Simulation summary

Rb2In4O7 (P-31m) was studied in r2SCAN, where its V/N equals 15.7 A^3/atom. LaPdSi$_{3}$ (I4mm) was studied in r2SCAN, where its V/N equals 18.4 A^3/atom. Within r2SCAN+rVV10, Cl$_{3}$INb (Imm2) is found to have a V/N of 28.4 A^3/atom. Within r2SCAN, Be$_{3}$Mo$_{2}$Si (P6$_{3}$/mmc) is found to have a V/N of 10.9 A^3/atom. Within PBE, LaCoSi (P213) is found to have a V/N of 19.9 A^3/atom. Within HSE06+D3, BeF$_{4}$Ge (R3) is found to have a V/N of 17.0 A^3/atom. BrClCs (I4/mmm) was studied in r2SCAN+rVV10, where its V/N equals 39.7 A^3/atom. Within PBE, Ba2SrMoO6 (I4/m) (no spin) is found to have a V/N of 16.0 A^3/atom. cubic BaO$_{3}$Sn (Pm$\bar{3}$m) was studied in r2SCAN+rVV10, where its V/N equals 14.0 A^3/atom. In experiments on it, the volume is 13.87 Å³/atom (diffraction). Li5V3Te7O30 (P1) was studied in r2SCAN+U, where its V/N equals 12.4 A^3/atom. Within r2SCAN, orthorhombic N$_{2}$SnZn (Pna2$_{1}$) is found to have a V/N of 13.5 A^3/atom. ReRhTa$_{2}$ (Fm$\bar{3}$m) was studied in r2SCAN, where its V/N equals 16.1 A^3/atom. Within r2SCAN, BRh$_{6}$Si$_{2}$ (P$\bar{6}$2m) is found to have a V/N of 12.4 A^3/atom. As$_{32}$Sb$_{6}$Si$_{16}$Te$_{9}$ (P$\bar{3}$) was studied in r2SCAN+rVV10, where its V/N equals 26.4 A^3/atom. NaPt2Al (P63/mmc) was studied in r2SCAN, where its V/N equals 17.3 A^3/atom. inverse tetragonal Heusler Mn$_{2}$PtSn was studied in r2SCAN+rVV10, where its V/N equals 16.1 A^3/atom.